Simulation summary

ordered Mg0.375Zn0.625S (Pm), neutral S vacancy (VS) (site 6 of 8), periodic cell with 32 atoms
functional: r2SCAN
average outward relaxation of the first-neighbor shell around the defect: -0.164 angstrom
largest displacement magnitude among host-lattice atoms: 0.626 angstrom

InTe (Fm-3m)
functional: PBE
volume: 31.0 A^3/atom
experimental value: volume = 29.22 Å³/atom (diffraction)

ordered SnS1.75Se0.25 (R3m), Ga replacing Sn (GaSn) (next to 6 S), 1/8 substitution
functional: PBE
ΔE_sub: 0.77 eV

NiO (Fm-3m)
functional: vdW-DF2
remark: doubtful
D(E) averaged from about 0.4 eV below to about 0.4 eV above EF: 0.975 states/eV per atom

(010)-oriented ordered W0.75Mo0.25 surface (Immm), thickness t = 6.7 Å
functional: PBEsol
nearest-neighbor distance averaged over all atoms: 2.666 angstrom
extent of the slab's atomic coordinates along the surface normal: 4.307 angstrom
closest atom–atom distance: 2.664 angstrom

(001)-oriented TiWO4 surface (P21/c), thickness t = 9.9 Å
functional: PBE
computed energy gap: 0.20 eV

AlGa5N4As2 (P3m1), neutral As on the N site (AsN) (site 3 of 4), 36-atom supercell, elemental reference states
functional: PBEsol
formation energy: 1.36 eV

ordered WS1.5Se0.5 (P21/m), 2D form, 1 monolayer
functional: HSEsol
remark: doubtful
IP: 5.77 eV

Ge2Sn (P-3m1)
functional: PBE
D(E) averaged from about 0.2 eV below to about 0.2 eV above EF: 0.098 states/eV per atom

ordered Hf0.8Zr0.2C (R-3m), B replacing C (BC) (site 1 of 3), dopant: B, 20%
functional: PBE
D(E) averaged from about 0.4 eV below to about 0.4 eV above EF: 0.178 states/eV per atom

(111)-oriented Cu2Ni surface (Fm-3m), thickness t = 9.5 Å
functional: WC
workfunction: 5.10 eV

SnSb2Te4, neutral Sn vacancy (VSn) in a sheet, periodic cell with 28 atoms
functional: PBEsol
workfunction: 4.96 eV

(100)-oriented Ag2Ni5 surface (C2/m), thickness t = 10.2 Å
functional: PBE
E_surf: 1.58 J/m²

layered LiCoO2 (R-3m), neutral Co vacancy, 28-atom cell, from the pure elements
functional: WC
remark: doubtful: it includes the strain energy of another functional's geometry
formation energy: 2.47 eV

alpha-GeSe, 2D form, 1 monolayer
functional: HSE06@PBE
IP: 4.66 eV
experimental value: GeSe (orthorhombic layered, Pnma): ionisation energy = 5.48 eV (XPS)

(111)-oriented Al surface (Fm-3m), thickness t = 20.9 Å
functional: PBE
D(E) averaged from about 0.2 eV below to about 0.2 eV above EF: 0.371 states/eV per atom